According to r²SCAN+D3(BJ), Sr3In2O4Te2 (R-3m, No. 166) (1.5 GPa) (remark: doubtful: it relaxed to a cell whose proportions differ from the given one's by over 8%) has a mean atomic volume of 20 Å³/atom.
According to HSE06, Ag2In4BiSbS4 (C222) has a mean atomic volume of 29 Å³/atom.
According to rVV10, C6H5NO2 (P-1, No. 2) (0.5 GPa) has a mean atomic volume of 9 Å³/atom. Experimentally, C6H5NO2 (P-1) at ambient pressure has a volume of 9.91 Å³/atom (295 K, diffraction).
According to PBEsol, Mn3Cu2Zn3 (Immm, No. 71) has a mean atomic volume of 13 Å³/atom.
According to PBEsol, Zr2ZnAl (P4/mmm) has a mean atomic volume of 18 Å³/atom.
According to PET-MAD-S 1.6 (machine-learned potential), AgYPo2 (R-3m, No. 166) has a mean atomic volume of 32 Å³/atom.
At the PET-MAD-S 1.6 (machine-learned potential) level, ordered GaP0.4As0.6 (I-4m2, No. 119) shows a mean atomic volume of 22 Å³/atom.
At the HSE06 level, FePt3Mg2 (P4/mmm) shows a mean atomic volume of 15 Å³/atom.
According to PBEsol, NbRu4Co3 (Cmm2, No. 35) (1.5 GPa) has a mean atomic volume of 13 Å³/atom.
According to GFN1-xTB (tight binding), TaSi6C3Ge4 (R3m, No. 160) has a mean atomic volume of 17 Å³/atom.
According to PBEsol, CoVAl (I4mm, No. 107) has a mean atomic volume of 12 Å³/atom.
According to PBEsol, Ca2AgBiSe4 (P2/m, No. 10) has a mean atomic volume of 25 Å³/atom.
According to MACE-MPA-0 (machine-learned potential), Au4CuIn (F-43m, No. 216) has a mean atomic volume of 20 Å³/atom.
At the PET-OMat-S (machine-learned potential) level, Fe6Cu3PdNi2 (P4/mmm, No. 123) shows a mean atomic volume of 12 Å³/atom.
At the r²SCAN level, TiWSi4 (P4/nmm) shows a mean atomic volume of 14 Å³/atom.
At the PBEsol level, Co3PtCu3 (R3m, No. 160) shows a mean atomic volume of 12 Å³/atom.
At the PET-OMAD-S (machine-learned potential) level, Ba2Zn2In (C2/c, No. 15) shows a mean atomic volume of 30 Å³/atom.
At the PET-OMAD-S (machine-learned potential) level, ordered Ge0.125Si0.875 (P-4m2, No. 115) shows a mean atomic volume of 20 Å³/atom.
According to r²SCAN, TaMoRh8 (Cmmm, No. 65) ((001) biaxial strain, ε = +2%) has a mean atomic volume of 15 Å³/atom.
According to r²SCAN, HfRu2Cu (P4/mmm, No. 123) (12 GPa) has a mean atomic volume of 14 Å³/atom.
At the HSE06 level, Ti8FeCo3In4 (P1, No. 1) (8 GPa) shows a mean atomic volume of 16 Å³/atom.
At the LDA level, TiZrCN (R3m, No. 160) shows a mean atomic volume of 11 Å³/atom.
At the MACE-MPA-0 (machine-learned potential) level, α-molybdenum monoboride (-3% uniaxial deformation along [001]) shows a mean atomic volume of 10 Å³/atom. In experiments on unstrained MoB (I41/amd), the volume is 10.23 Å³/atom (diffraction).
According to SevenNet-0+D3(BJ) (machine-learned potential), Sr3Ga3Ge2TaO14 (P321, No. 150) has a mean atomic volume of 14 Å³/atom.